SrMgSnSe4 [Fdd2] by optB86b-vdW => a-axis length 21.758 Å, cell length b 21.941 Å, c lattice constant 13.448 Å [observed: a = 21.76, b = 21.858, c = 13.406 Å (293 K, diffraction, on the paper's own axes)]
γ'-MoC [P63/mmc] by optB88-vdW => a-axis length 3.023 Å, c lattice constant 10.694 Å [observed: a = 2.932, c = 10.97 Å (γ', TiP type, probably stabilised by oxygen or other impurities)]
monoclinic Li(H2SeO3)(HSeO3) [Pc] by HSE06 => a-axis length 5.482 Å, cell length b 8.433 Å, c lattice constant 7.106 Å, interaxial angle β 123.05 deg
B33 ZrNi [Cmcm] by rVV10 => a-axis length 3.318 Å, cell length b 10.029 Å, c lattice constant 4.103 Å [observed: a = 3.262, b = 9.972, c = 4.103 Å (orthorhombic Cmcm, 300 K, powder XRD, on the paper's own axes)]
cubic Ce3Pd3Bi4 [I-43d] by vdW-DF3-opt2 => a-axis length 9.978 Å [observed: a = 10.058 Å (cubic Y3Sb4Au3 type, XRD)]
löllingite-type RuAs2 by LDA => a-axis length 5.391 Å, cell length b 6.128 Å, c lattice constant 2.950 Å [observed: a = 5.41, b = 6.17 Å (on the paper's own axes)]
Cu3Au-type ScPt3 by revPBE+D3 => a-axis length 3.935 Å [observed: a = 3.958 Å (diffraction)]
monoclinic Ba2V4Te3O18 [C2/c] by LDA => a-axis length 19.579 Å, cell length b 5.421 Å, c lattice constant 14.468 Å, interaxial angle β 99.06 deg